DFT results

indium gallium magnesium oxide (InGaMgO4) (space group R3m); r2SCAN+D3(BJ); average volume per atom 11.5 Å³ per atom
Mg2CoSn intermetallic (space group P63/mmc), (0001) plane strained biaxially by +1%; PET-OMat-S (machine-learned potential); average volume per atom 18.6 Å³ per atom
bismuth telluride (space group P21/m); optB88-vdW; average volume per atom 36.9 Å³ per atom; vs experimental value: Bi2Te3 (R-3m): volume 33.95 Å³/atom (diffraction)
UFeS3 (space group Cmcm); DFT-PBEsol; average volume per atom 15.8 Å³ per atom
hafnium tantalum fluoride (HfTaF6) (space group Fm-3m); PET-OMat-S (machine-learned potential); average volume per atom 18.5 Å³ per atom
FeCo2Al3 intermetallic (space group I4/mmm); DFT-PBEsol; average volume per atom 11.3 Å³ per atom
W3Au intermetallic (space group Pm-3n), uniaxial strain ε = -0.8% along [111]; HISS; average volume per atom 15.8 Å³ per atom
Al8CuGd2Ge4Pt (space group C2/m); DFT-r2SCAN; average volume per atom 19.3 Å³ per atom